DFT results

formula & space group & case & theory & remark & volume [Å³/atom] & expt. \\
\hline
TiSnO$_4$ & P2$_1$2$_1$2$_1$ & - & DFT-PBEsol & - & 11.7 & - \\
In$_4$GaAlN$_6$ & P3 & - & AM05 & - & 14.1 & - \\
Ag8Cd & I4/mmm & - & PET-MAD-S 1.6 (machine-learned potential) & - & 17.7 & - \\
WNb & Cmme & - & DFT-PBEsol & - & 16.5 & - \\
K$_2$MnSe$_2$ & Ibam & - & DFT-r2SCAN & not the ground state & 30.6 & volume 30.44 Å³/atom (diffraction) \\
Fe4CoNi15 & P4/mmm & -2% uniaxial strain along [110] & DFT-r2SCAN & - & 10.7 & - \\
TaW$_2$ & Fd$\bar{3}$m & - & optB88-vdW & - & 17.4 & - \\
YBr$_3$ & Pmmn & - & DFT-PBEsol & - & 33.7 & - \\
Pb$_2$In$_2$S$_3$Po$_2$ & P$\bar{3}$m1 & - & r2SCAN+rVV10 & - & 28.3 & - \\
V$_7$Co & Im$\bar{3}$m & - & DFT-PBEsol & - & 12.4 & - \\
LaPdCuLi & R3m & - & r2SCAN+SOC & - & 20.1 & - \\
In$_2$GaBSb$_4$ & I$\bar{4}$2m & - & DFT-PBEsol & - & 28.3 & - \\